Computed values

Zn<sub>4</sub>BeSe<sub>4</sub>Te [Cm] was studied in PBEsol (remark: without LO-TO splitting), where its highest phonon wavenumber at q = 0 (without LO–TO splitting) equals 472 cm⁻¹. Ni<sub>2</sub>HfMg [Fm-3m] was studied in SevenNet-0 (machine-learned potential) (remark: without LO-TO splitting), where its highest phonon wavenumber at q = 0 (without LO–TO splitting) equals 281 cm⁻¹. Within SevenNet-l3i5 (machine-learned potential), HfSe2 [Pnma] (remark: without LO-TO splitting) is found to have a highest phonon wavenumber at q = 0 (without LO–TO splitting) of 227 cm⁻¹. Within PBEsol, Ag<sub>2</sub>SrS<sub>2</sub> [I4<sub>1</sub>/amd] (remark: without LO-TO splitting) is found to have a highest phonon wavenumber at q = 0 (without LO–TO splitting) of 349 cm⁻¹. Within PBEsol, Cu<sub>4</sub>Au<sub>2</sub>Pt [I4/mmm] (remark: without LO-TO splitting) is found to have a highest phonon wavenumber at q = 0 (without LO–TO splitting) of 241 cm⁻¹. Within SevenNet-l3i5 (machine-learned potential), Sn<sub>6</sub>S<sub>5</sub>Se [C2/m] (remark: without LO-TO splitting) is found to have a highest phonon wavenumber at q = 0 (without LO–TO splitting) of 201 cm⁻¹. Within PBEsol, Sc2Ru3Al [Cmmm] (remark: without LO-TO splitting) is found to have a highest phonon wavenumber at q = 0 (without LO–TO splitting) of 309 cm⁻¹. Within r2SCAN+D3(BJ), Ca<sub>2</sub>RbCl<sub>5</sub> [Immm] (remark: without LO-TO splitting) is found to have a highest phonon wavenumber at q = 0 (without LO–TO splitting) of 266 cm⁻¹. Within PBEsol, MnSr<sub>2</sub>O<sub>2</sub>F<sub>2</sub> [I4/mmm] (constrained to the Sr<sub>2</sub>CuO<sub>2</sub>F<sub>2</sub> lattice) (remark: without LO-TO splitting) is found to have a highest phonon wavenumber at q = 0 (without LO–TO splitting) of 454 cm⁻¹. TiAs2 [P6422] was studied in r²SCAN (remark: without LO-TO splitting), where its highest phonon wavenumber at q = 0 (without LO–TO splitting) equals 246 cm⁻¹. Within HSE06, Ta<sub>5</sub>V<sub>3</sub> [P4/mmm] (remark: without LO-TO splitting) is found to have a highest phonon wavenumber at q = 0 (without LO–TO splitting) of 229 cm⁻¹. Within r²SCAN, potassium tribromide [P-1] (remark: without LO-TO splitting) is found to have a highest phonon wavenumber at q = 0 (without LO–TO splitting) of 166 cm⁻¹. CdIr<sub>5</sub> [P4/mmm] (constrained to the Pt<sub>5</sub>Cd lattice) was studied in HSE06 (remark: without LO-TO splitting), where its highest phonon wavenumber at q = 0 (without LO–TO splitting) equals 190 cm⁻¹. Ni<sub>2</sub>NbTi<sub>3</sub> [Fmm2] was studied in HSE06 (remark: without LO-TO splitting), where its highest phonon wavenumber at q = 0 (without LO–TO splitting) equals 314 cm⁻¹. Within vdW-DF2, AlCu<sub>2</sub>Ti [Fm-3m] ([110] axis strained uniaxially by +3%) (remark: without LO-TO splitting) is found to have a highest phonon wavenumber at q = 0 (without LO–TO splitting) of 259 cm⁻¹. WTiC2 [Amm2] was studied in PBEsol (remark: without LO-TO splitting), where its highest phonon wavenumber at q = 0 (without LO–TO splitting) equals 710 cm⁻¹. Within r²SCAN, In2GaAl2N5 [I-4m2] (remark: without LO-TO splitting) is found to have a highest phonon wavenumber at q = 0 (without LO–TO splitting) of 737 cm⁻¹. Within HSE03, Al<sub>3</sub>InGd [I4mm] (remark: not the ground state; without LO-TO splitting) is found to have a highest phonon wavenumber at q = 0 (without LO–TO splitting) of 345 cm⁻¹. Ga<sub>6</sub>P<sub>5</sub>Sb [P3m1] was studied in GFN1-xTB (tight binding) (remark: without LO-TO splitting), where its highest phonon wavenumber at q = 0 (without LO–TO splitting) equals 348 cm⁻¹. SnAu<sub>2</sub> [I4/mmm] was studied in PET-OMAD-S (machine-learned potential) (remark: without LO-TO splitting), where its highest phonon wavenumber at q = 0 (without LO–TO splitting) equals 129 cm⁻¹. Hf4RhZn [P4/mmm] (+2% biaxial strain in the (001) plane) was studied in MACE-MPA-0 (machine-learned potential) (remark: without LO-TO splitting), where its highest phonon wavenumber at q = 0 (without LO–TO splitting) equals 155 cm⁻¹. Within HSE06, CrB2 [P63/mmc] (remark: without LO-TO splitting) is found to have a highest phonon wavenumber at q = 0 (without LO–TO splitting) of 1076 cm⁻¹. Within r²SCAN, NbRu2Al [Fm-3m] (+1% uniaxial strain along [111]) (remark: without LO-TO splitting) is found to have a highest phonon wavenumber at q = 0 (without LO–TO splitting) of 309 cm⁻¹. indium phosphide was studied in r²SCAN (remark: without LO-TO splitting), where its highest phonon wavenumber at q = 0 (without LO–TO splitting) equals 296 cm⁻¹. Experimentally, InP (F-43m) has a highest zone-centre phonon of 302 cm⁻¹ (zinc blende, confocal micro-Raman). NbLa<sub>3</sub>O<sub>7</sub> [Cmcm] was studied in r²SCAN (remark: without LO-TO splitting), where its highest phonon wavenumber at q = 0 (without LO–TO splitting) equals 809 cm⁻¹. HfHgF<sub>6</sub> [R-3] was studied in PBEsol (remark: without LO-TO splitting), where its highest phonon wavenumber at q = 0 (without LO–TO splitting) equals 627 cm⁻¹. Within SevenNet-0 (machine-learned potential), Al<sub>2</sub>Ga<sub>2</sub>Cd<sub>3</sub>ZnCa<sub>2</sub> [C2] (applied [001]–[010] shear of +1.5%) (remark: without LO-TO splitting) is found to have a highest phonon wavenumber at q = 0 (without LO–TO splitting) of 242 cm⁻¹. Within PBEsol, Sn<sub>2</sub>GaAlBa [I-4m2] (remark: without LO-TO splitting) is found to have a highest phonon wavenumber at q = 0 (without LO–TO splitting) of 219 cm⁻¹. Within HSE06, Al<sub>2</sub>La<sub>6</sub>O [Fm-3m] (ε = +1.5% along [110], all other strain components zero) (remark: without LO-TO splitting) is found to have a highest phonon wavenumber at q = 0 (without LO–TO splitting) of 301 cm⁻¹. Within PET-MAD-S 1.6+D3(BJ) (machine-learned potential), Al<sub>2</sub>GaIn<sub>2</sub>As<sub>5</sub> [Imm2] (remark: without LO-TO splitting) is found to have a highest phonon wavenumber at q = 0 (without LO–TO splitting) of 383 cm⁻¹. Within PBEsol, ZnCuNiSr [R3m] (remark: without LO-TO splitting) is found to have a highest phonon wavenumber at q = 0 (without LO–TO splitting) of 249 cm⁻¹. Al<sub>3</sub>InN<sub>3</sub>P [Amm2] was studied in r²SCAN (remark: without LO-TO splitting), where its highest phonon wavenumber at q = 0 (without LO–TO splitting) equals 572 cm⁻¹.